Tb5GeTe4 [C2/m]; r2SCAN+rVV10 (remark: 4f moments left out); magnetic moment per atom 0.00 μ_B/atom
NdTa3O9 [P21/m]; DFT-r2SCAN (remark: 4f moments left out); magnetic moment per atom 0.00 μ_B/atom
La2Rh5Cu5 [Cmmm]; DFT-r2SCAN; magnetic moment per atom 0.00 μ_B/atom
TiSn9O20 [C2/m]; DFT-r2SCAN; magnetic moment per atom 0.00 μ_B/atom
BiRuO5 [P1]; r2SCAN+rVV10; magnetic moment per atom 0.00 μ_B/atom
RbV4O10 [C2/m]; DFT-r2SCAN (remark: the magnetic order is undecided); magnetic moment per atom 0.00 μ_B/atom
SrNi2Ge [P63/mmc]; DFT-r2SCAN; magnetic moment per atom 0.00 μ_B/atom
PbTe3 [P21/m]; r2SCAN+rVV10; magnetic moment per atom 0.00 μ_B/atom
Sr3(BO3)As [P63/mmc]; DFT-r2SCAN; magnetic moment per atom 0.00 μ_B/atom
Ca2Pd3Bi4 [I4/mmm]; DFT-PBEsol; magnetic moment per atom 0.00 μ_B/atom
RaVS3 [Cmc21]; DFT-r2SCAN (remark: the magnetic order is undecided); magnetic moment per atom 0.20 μ_B/atom
Li3VO4 [Pmn21]; r2SCAN+rVV10; magnetic moment per atom 0.00 μ_B/atom
calcium ferrite (CaFe2O4); DFT-r2SCAN; magnetic moment per atom 0.00 μ_B/atom
Tl2Mn3F8 [R-3m]; r2SCAN+U (remark: the magnetic order is undecided); magnetic moment per atom 1.15 μ_B/atom
CaCu2Si [P63/mmc]; DFT-r2SCAN; magnetic moment per atom 0.00 μ_B/atom
Bi2MgTe4 [R-3m]; DFT-r2SCAN; magnetic moment per atom 0.00 μ_B/atom
EuRu2As2 [I4/mmm]; DFT-r2SCAN; magnetic moment per atom 1.38 μ_B/atom; vs experimental value: saturation moment per atom 1.352 μB (polycrystal, 2 K, SQUID magnetometry in 10 kOe)
AgMg2AlTe4 [I-4]; DFT-r2SCAN; magnetic moment per atom 0.00 μ_B/atom
MgW3O9 [P-3m1]; DFT-r2SCAN; magnetic moment per atom 0.00 μ_B/atom
Ra3Sc2O5I2 [I4/mmm]; HSE06+D3; magnetic moment per atom 0.00 μ_B/atom
Ag2BeSiS4 [I-4]; DFT-r2SCAN; magnetic moment per atom 0.00 μ_B/atom
As [R-3m]; DFT-r2SCAN; magnetic moment per atom 0.00 μ_B/atom
LaTa2Ir2 [I4/mmm]; DFT-r2SCAN; magnetic moment per atom 0.00 μ_B/atom
BiV5O10 [P1]; r2SCAN+U; magnetic moment per atom 0.44 μ_B/atom